First-principles data

MS1 run on FeSi-type AlPd, +1% biaxial strain in the (001) plane finished: DOS near EF (about ±0.2 eV) = 0.258 states/eV per atom, total energy per atom referenced to zero strain = 2.451 meV atom⁻¹, mean in-plane stress σ∥ (positive = tensile) = 2.774 GPa
PBEsol run on niobium tantalum titanium silicide Nb4TaTi3Si4 (C2/m) finished: heat of formation = -0.64 eV atom⁻¹
PBEsol run on SnSc2SiO7 (Cm) finished: effective mass of electrons = 0.61 m₀
r2SCAN run on intermetallic TaPt2 (Cmcm), -1.5% uniaxial strain along [100] finished: lowest zone-center optical phonon frequency (negative if imaginary) = 52.11 1/cm
WC run on manganese tin fluoride MnSnF6 (Fm-3m) (remark: not the ground state) finished: average volume per atom = 16.8 Å3/atom [expt.: MnSnF6 (R-3): volume = 14.93 Å³/atom (diffraction)]
DD-RSH-CAM run on LuAg2GaS4 (I-4) finished: theoretical Eg^dir = 3.485 eV
r2SCAN run on Ga3Al4P6Bi (R3m) finished: DOS near EF (about ±0.4 eV) = 0.087 states/eV per atom
MACE-MPA-0 (machine-learned potential) run on niobium ruthenium silicide NbRuSi (P4/nmm) finished: compression modulus = 191 GPa